Computed values

Q: What does HSE06 give for Ti₃ZnO [P6₃/mmc]?
A: The calculated band gap is 0.00 eV.

Task: estimate the HSE06@PBE result for Rb₂HgSnTe₄ [I4̄2m].
Answer: calculated band gap 1.16 eV

Q: What does HSEsol give for Cu₂TlAlSe₂S₂ [P1]?
A: The calculated band gap is 1.08 eV.

Task: estimate the WC+SOC result for Pb2NH [P-3m1].
Answer: calculated band gap 0.00 eV

Task: estimate the HSE06 result for Pb₅Ge₂S₅Se₂ [R3m].
Answer: calculated band gap 0.81 eV

Q: What does r2SCAN+D3(BJ) give for Sr₂PdCu [R3m]?
A: The calculated band gap is 0.00 eV.

Q: What does RS-DDH give for GaAl2N3 [I-4m2] (at 3 GPa)?
A: The calculated band gap is 4.91 eV.
As measured, GaAl2N3 (alloy, P63mc) has a band gap of 4.87 eV (film, optical transmittance and reflectance).

Q: What does r2SCAN give for Sc₂MnFeAu₈ [I4/mmm]?
A: The calculated band gap is 0.00 eV.

Q: What does PBE0 give for CdHgZn₂TeSe₃ [Cm]?
A: The calculated band gap is 1.72 eV.

Q: What does HSE06 give for IrCu₂Al₄ [Cmmm]?
A: The calculated band gap is 0.00 eV.

Task: estimate the rMS-RPBEl result for Ru₂CuAl₃ [P3m1].
Answer: calculated band gap 0.00 eV

Task: estimate the HSE06 result for SrAlF₆ [Fm3̄m] (same cell size and shape as CaAlF₆).
Answer: calculated band gap 0.00 eV

Q: What does PBEsol+D3(BJ) give for PbBe3TeSSe2 [Cm]?
A: The calculated band gap is 1.19 eV.

Q: What does PBEsol give for Mg₃Cu₂In [P4/mmm] ((001)-plane biaxial strain: +1.5%, cell clamped out of plane)?
A: The calculated band gap is 0.00 eV.

Q: What does r2SCAN give for Sn₃Ge₂C [I4̄m2] (-2% [001] uniaxial strain)?
A: The calculated band gap is 0.00 eV.

Task: estimate the r2SCAN result for Ga₆PAs₅ [C222] (same cell size and shape as Al₆PAs₅).
Answer: calculated band gap 1.11 eV

Q: What does r2SCAN+SOC give for L12 AuCu3 [Pm-3m]?
A: The calculated band gap is 0.00 eV.
As measured, it has a band gap of 0 eV (a metal, no gap).

Task: estimate the LDA result for Al₂BP₃ [Imm2] ((001)-plane biaxial strain: +2.25%, cell clamped out of plane).
Answer: calculated band gap 0.74 eV

Q: What does HISS+SOC give for Ag2Ga2S3Te [P3m1]?
A: The calculated band gap is 0.00 eV.

Task: estimate the HSEsol result for Mg2Cd3S4Se [Imm2].
Answer: calculated band gap 2.49 eV

Q: What does HSE06 give for Ga₅Al₂NAs₆ [R3m]?
A: The calculated band gap is 0.00 eV.

Task: estimate the SCAN+rVV10 result for Sn3S2I2 [C2/m].
Answer: calculated band gap 0.86 eV

Q: What does evGW0@r2SCAN give for CaSe [R3m]?
A: The calculated band gap is 4.04 eV.
When CaSe (NaCl structure, Fm-3m) is measured, the band gap is 3.85 eV (2 K, indirect, X-Gamma).

Q: What does r2SCAN give for Al2ZnSnN4 [Pm] (on the lattice of Sc2ZnSnN4)?
A: The calculated band gap is 0.89 eV.